Simulation summary

HSE06@PBE run on (010) Ge1 N4 Si2 surface (P21/m, monoclinic), 7.4 Å film finished: CBM depth below vacuum = 4.49 eV
GGA-PBE run on (110) Cu1 Pt2 Zn1 surface (Fm-3m, cubic), 8.5 Å film finished: workfunction = 5.06 eV
GGA-PBEsol run on Al3 Ga1 (Cmmm, orthorhombic) finished: volume = 16.4 Å3/atom
rSCAN run on (010) Cd3 Se4 Zn1 surface (Cm, monoclinic), 8.4 Å film (remark: doubtful: it includes the strain energy of another functional's geometry) finished: γ_surf = 0.30 J/m²
PBE+D3 run on Al1 Ga1 In2 Sb4 (P1, triclinic), Ge at the Ga position, 1 in 4 (remark: doubtful: it includes the strain energy of another functional's geometry) finished: energy of substitution = 0.84 eV
r²SCAN run on Au3AsS3 (R3c) (remark: doubtful: it includes the strain energy of another functional's geometry) finished: heat of formation = -0.10 eV atom⁻¹
r²SCAN run on (100) Bi1 La1 Sr1 surface (I4/mmm, tetragonal), 4.9 Å film (remark: doubtful: it includes the strain energy of another functional's geometry) finished: γ_surf = 0.67 J/m²
GGA-PBEsol run on Cd1 Hg1 S2 (Cm, monoclinic) finished: a = 15.29 Å, lattice constant b = 4.152 Å, lattice parameter c = 7.170 Å, interaxial angle β in the conventional cell = 117.8 deg
rev-vdW-DF2 run on Ge2 Pt1, slab cut parallel to the (100) plane, about 12 Å thick, with Cu for the outermost Ge finished: workfunction = 4.53 eV
LDA run on Mo1 S4 Ti1 (R3m, rhombohedral) finished: density of states within about 0.4 eV of the Fermi energy = 0.295 states/eV per atom
B3LYP run on Cs2HfI6 (Fm-3m), neutral Cs vacancy, 36-atom cell (remark: doubtful) finished: total spin magnetic moment of the cell = 1 Bohr magnetons
GGA-PBEsol run on hcp Re (P63/mmc), neutral Re vacancy, 36-atom cell finished: average outward relaxation of the first-neighbor shell around the defect = -0.024 Å, max. displacement of host atoms = 0.037 Å
AM05 run on Mo2 Si6 W1, slab cut parallel to the (001) plane, about 10 Å thick ({100} on the underlying tetragonal axes) finished: density of states within about 0.2 eV of the Fermi energy = 0.495 states/eV per atom
PET-MAD-S 1.6 (machine-learned potential) run on Al3 As2 Y2 (C2/m, monoclinic) finished: heat of formation = -0.75 eV atom⁻¹
PBE0@PBE run on 4H-SnS2, two-dimensional crystal, 4 layers finished: calculated band gap Eg = 2.73 eV; vs experiment: bulk SnS2 (4-layer polytype, P63mc): band gap 2.22 eV (optical absorption)
r²SCAN run on Pt1 S3 Se3 Sn2 (Cm, monoclinic) finished: average electron effective mass = 0.77 mₑ